DFT results

In2AlN3 [I-4m2]; MACE-MPA-0 (machine-learned potential); V/N 14.0 Å³ per atom
CoSi$_{2}$ [I4/mmm, #139]; DFT (LDA); V/N 11.5 Å³ per atom [lab value: CoSi2 (Fm-3m): volume = 12.87 Å³/atom (diffraction)]
Si4GeC3 [P-43m], +1% uniaxial strain along [111]; PW91; V/N 13.2 Å³ per atom
CoCuAl3 [P3m1], +2% biaxial strain in the (11-20) plane; EAM (force field); V/N 15.9 Å³ per atom
B$_{2}$Al$_{3}$As$_{4}$Sb [Cm, #8]; PET-OMat-S+D3(BJ) (machine-learned potential); V/N 20.0 Å³ per atom
ZnTe [F-43m], +0.5% biaxial strain in the (001) plane; bond-order (force field); V/N 27.5 Å³ per atom [lab value: unstrained ZnTe (F-43m): volume = 28.22 Å³/atom (diffraction)]
Ba2ScRuO6 [Fm-3m]; SevenNet-0 (machine-learned potential); V/N 13.9 Å³ per atom
LiPSe$_{2}$ [Cc, #9]; PET-OMAD-S (machine-learned potential); V/N 20.0 Å³ per atom
Cs$_{2}$CdSnCl$_{6}$ [P4/mmm, #123]; DFT-PBEsol; V/N 31.1 Å³ per atom
Fe4Co3Ni [Cmmm], -1.5% biaxial strain in the (001) plane; DFT (LDA); V/N 10.4 Å³ per atom
211 MAX phase Zr$_{2}$AlC; DFT-PBEsol; V/N 17.0 Å³ per atom
Pb$_{4}$C$_{3}$Ge [P$\bar{4}$m2, #115], at 4 GPa; DFT (r2SCAN); V/N 20.7 Å³ per atom